First-principles data

crystal  symmetry  case  measured  functional  remark  result
Gd2Si2O7  Pnma  -  Gd2Si2O7 (P-1): volume 12.29 Å³/atom (diffraction)  r2SCAN+rVV10  -  V/N 13.1 Å³/atom
Cs2C2O4  Pbam  (111) surface  -  r2SCAN  -  valence band maximum below the vacuum level 4.67 eV
monoclinic B2HfNiO6  #15  -  -  r2SCAN+U  -  elastic shear modulus 93 GPa; Young's modulus 240 GPa
cubic CoO12Rb2Te3  #212  -  -  r2SCAN+U  the magnetic order is undecided  total magnetic moment per atom 0.06 μB/atom
tetragonal Al10Ca2Ga4O32Sr10Te  #82  (130) facet  -  r2SCAN  may be polar  γ_surf 1.09 J m-2
Ba2MgH6  Fm-3m  -  -  r2SCAN+rVV10  -  elastic shear modulus 30 GPa; Young's modulus 70 GPa
orthorhombic CaWO4 (calcium tungstate)  #36  ISPIN = 1  CaWO4 (I41/a): volume 13.02 Å³/atom (298 K, diffraction)  r2SCAN  -  V/N 12.8 Å³/atom
LaHfTaO6  P312  (0001) surface, against: SiC  -  band alignment (HSE06, as a correction to r2SCAN)  about 2.2 eV more on a face of like energy  HSE06 valence band offset (hole barrier) from cubic SiC -0.67 eV; minimum band offset relative to cubic SiC at the most stable surface (HSE06) -0.67 eV
monoclinic RbS32Sc13Ti6  #10  -  -  PBEsol  -  E_form -1.72 eV atom⁻¹
orthorhombic GaHf2Rh5  #55  -  -  r2SCAN  -  volumetric mass density 12.96 g/cc; energy relative to the most stable decomposition products -67 meV per atom; atomization energy per atom 6.29 eV atom⁻¹; density of states at the Fermi energy 0.55 per eV per atom
tetragonal Hf5Pd16ScSi7  #107  (211) facet  -  r2SCAN  -  γ_surf 1.89 J m-2
Mn4Co4Rh4SnSb3  P-43m  -  -  r2SCAN  -  elastic shear modulus 74 GPa; Young's modulus 194 GPa
triclinic Ag2O8Te3  #2  -  -  r2SCAN  -  volumetric mass density 6.18 g/cc; atomization energy per atom 3.49 eV atom⁻¹
tetragonal Al4Be4CaN8Sr  #83  -  -  r2SCAN  -  optical dielectric constant calculated with r2SCAN 4.82
monoclinic Ge6S7Tl2  #8  -  -  HSE06  -  calculated E_g (direct) 0.61 eV
Hf2GeSiO8  I-4m2  -  -  an optimally tuned hybrid (PBE-based, with a spin-orbit correction)  -  calculated energy difference ΔE_g between the smallest direct and fundamental band gaps using the optimally tuned (OT) hybrid 0.00 eV
tetragonal Be2HgTe4Zn  #82  -  -  r2SCAN  -  E_form -0.41 eV atom⁻¹
CInZr2 MAX phase  -  (10-10) facet  -  PBEsol  -  workfunction 3.78 eV
orthorhombic GeHoSn  #63  (010) facet  -  r2SCAN  -  γ_surf 1.00 J m-2
orthorhombic La2MgSeTe3  #62  -  -  HSE06  -  V/N 37.4 Å³/atom
K2NiF4-type calcium orthogermanate  -  (001) facet  -  r2SCAN+rVV10  -  γ_surf 1.16 J m-2
tetragonal LaSCl (lanthanum sulfide chloride)  #129  -  -  r2SCAN  -  elastic shear modulus 17 GPa; Young's modulus 46 GPa
trigonal CdGeO6Te  #149  neutral oxygen vacancy (VO)  -  r2SCAN  -  net magnetic moment of the vacancy supercell relative to the pristine supercell 0.00 Bohr magnetons
orthorhombic Rb2Si2O5 (rubidium disilicate)  #72  -  Rb2Si2O5 (amorphous): density 3.275 g/cm³  r2SCAN  -  volumetric mass density 3.23 g/cc; energy relative to the most stable decomposition products 58 meV per atom; atomization energy per atom 5.45 eV atom⁻¹
YPd5As  P4/mmm  -  -  r2SCAN  -  total magnetic moment per atom 0.00 μB/atom
rhombohedral Hf15O48PbZn16  #146  (01-12) facet  -  r2SCAN  may be polar  γ_surf 1.42 J m-2
trigonal CrCuS6Ti2  #149  -  -  r2SCAN  -  volumetric mass density 3.79 g/cc; atomization energy per atom 4.65 eV atom⁻¹
monoclinic LaMgNaO6W  #4  -  -  r2SCAN+U  -  volumetric mass density 6.44 g/cc; energy relative to the most stable decomposition products -27 meV per atom
orthorhombic S3SeSi8Zr12  #59  -  -  r2SCAN  -  V/N 17.9 Å³/atom
tetragonal GaMgNi  #129  -  -  r2SCAN  the magnetic order is undecided  maximum atomic magnetic moment μ_max 0.27 Bohr magnetons; saturation magnetisation μ_0M_s 0.00 T; magnitude of the spin polarisation of the Fermi-level density of states 0.00 %; lowest energy among non-FM spin configurations, referenced to FM -1 meV per magnetic atom
rhombohedral LiMgO6ScTe  #146  -  -  r2SCAN  -  lowest antisite pair formation energy -0.04 eV
GaTi4Ge3Te4  P-42m  -  -  r2SCAN  -  bulk modulus B 70 GPa